NiPd [Pmmn], (1 0 0) surface plane, 8.1 Å thick layer; PBE; net magnetic moment μ 0.56 μB/atom
Zn2Cd2Se3Te [Cm]; Stillinger-Weber (force field); GH 28.88 GPa; E_VRH 74.70 GPa; Poisson's ratio from the Hill-averaged bulk and shear moduli 0.293; isotropic aggregate VP 4.186 km/s; transverse elastic wave velocity in the polycrystal 2.264 km/s; θD from elastic constants 252.2 K
HfMoN2 [P-6m2], (11-20) surface, 6.0 Å film; BLYP; near-Fermi-level density of states (DOS, window half-width ≈ 0.2 eV) 0.929 states/eV per atom
Ga2CdPdSr [P4/nmm], (1 1 0) surface plane, 4.4 Å thick layer; revPBE; work function 2.48 eV
polar orthorhombic hafnium oxide [Pca21], (1 0 0) surface plane, 7.9 Å thick layer; PW91; IP 6.91 eV
CsI3 (cesium triiodide) [Pnma], (0 0 1) surface plane, 10.5 Å thick layer; PBEsol; electron affinity 4.18 eV
Al3Sc5N8 [Cmm2], neutral V_Sc (site 3 of 4), relative to the pure elements, supercell of 32 atoms; PBE (remark: doubtful: it includes the strain energy of another functional's geometry); energy of formation 8.76 eV
HgCdSTe [R3m], (11-20) surface plane, 8.7 Å thick layer; PBEsol; surface energy σ 0.19 J/m²
Ga2Sc3N5 [I4/mmm], (1 1 0) surface plane, 4.4 Å thick layer; PBEsol; theoretical band gap 0.55 eV
VTaH [Cm]; PET-OMat-S (machine-learned potential); bulk modulus B 175 GPa
Ga4As2BrCl [Pm]; PBEsol; mean Cl–neighbor distance (3 nearest neighbors) 2.554 Å; mean Br–neighbor distance (3 nearest neighbors) 2.654 Å
Sn2CoMnO6 [R3]; PBE (remark: not the ground state); largest local spin magnetic moment μ_spin 4.407 Bohr magnetons; mixing enthalpy with respect to R3c MnSnO3 and R3c CoSnO3 6.085 meV atom⁻¹
K2O6BrCl [R3m]; LDA; conduction-band effective mass 0.76 m₀
HfCs2S3 [P21/m]; PET-MAD-S 1.6 (machine-learned potential); volume 29.5 Å³ per atom
HfSiO4 (hafnium silicate) [I41md]; rev-vdW-DF2 (remark: doubtful: it includes the strain energy of another functional's geometry); formation energy -3.14 eV/atom; vs lab value: HfSiO4 (I41/amd): formation enthalpy = -2050 kJ/mol (powder, 298 K, drop solution calorimetry)
SnGeSe2 [Pmc21], atomically thin sheet, 3 monolayers; rev-vdW-DF2; ⟨dNN⟩ 2.640 Å; distance between the outermost atomic planes 14.10 Å; average interlayer spacing 5.635 Å